First-principles data

formula  symmetry  theory  volume [Å³ per atom]  measured
tetragonal LiOsMoO6  #102  r2SCAN+U  10.8  -
tetragonal PbF4  #139  r2SCAN+rVV10  14.1  volume 14.48 Å³/atom (diffraction)
cubic NaGdCu6O8  #200  r2SCAN  10.7  -
orthorhombic antiperovskite Ca3GeO  #62  r2SCAN  20.9  volume 21.12 Å³/atom (diffraction)
tetragonal Na7BaUP  #129  r2SCAN  37.1  -
TlBi2O4Br  P4/mmm  r2SCAN  17.5  -
hexagonal GdCuSn  #186  r2SCAN  21.9  -
monoclinic AgCoP2Se6  #15  r2SCAN+rVV10  23.2  -
MnCl  R-3m  r2SCAN  21.6  -
HgPd(CN)2  I4/mmm  LDA  15.2  -
cubic ZnMn4S8  #216  PBEsol  15.2  -
TlCuAu2S2  C2/m  HSE06  26.9  -
cubic MgTiIrGa  #216  r2SCAN  14.9  -
rhombohedral PbMgF6  #148  r2SCAN+rVV10  13.1  volume 13.88 Å³/atom (diffraction)
tetragonal ScW5Pt2  #123  PBE  16.8  -
LaFePd4  Cmmm  PBE  18.4  -